[TASK] K2SnCl6 (P21/c), +0.8% biaxial strain in the (010) plane (remark: doubtful): direction-averaged hole mass mh (harmonic mean) = 3.354 m₀
[r2SCAN meta-GGA] Ag2ZnSiSe4 (I-4): effective mass of electrons = 0.14 m₀
[PBEsol+D3(BJ)] Cd2HgTe3 (P3m1, trigonal): K0 = 50 GPa
[r2SCAN meta-GGA] LiYMn3O8 (P3m1, trigonal): largest on-site spin moment = 2.910 μB
[r2SCAN meta-GGA] Na2TaNbO6 (R3, rhombohedral), biaxial ε∥ = -1.5%, (0001) plane: E_strain = 4.380 meV atom⁻¹, average in-plane normal stress (+ tensile, − compressive) = -4.098 GPa
[PBE+U] Mg2CrMnF10 (P21/c, monoclinic): formation energy from the elements = -3.3 eV per atom
[GGA-PBE] Cd2B2O5 (P-1, triclinic), biaxial ε∥ = +1.5%, (010) plane: mean atomic volume = 12 Å³ per atom [experiment: unstrained Cd2B2O5 (P-1): volume 11.68 Å³/atom (293 K, diffraction)]
[r2SCAN meta-GGA] GeSiO4 (Cmmm, orthorhombic), uniaxial strain ε = +1% along [100]: a = 6.108 angstrom, unit-cell parameter b = 6.118 angstrom, lattice parameter c = 2.766 angstrom, D_calc = 5.292 g/cm^3, mean NN distance = 1.809 angstrom, shortest Si–neighbor distance in the first coordination shell = 1.790 angstrom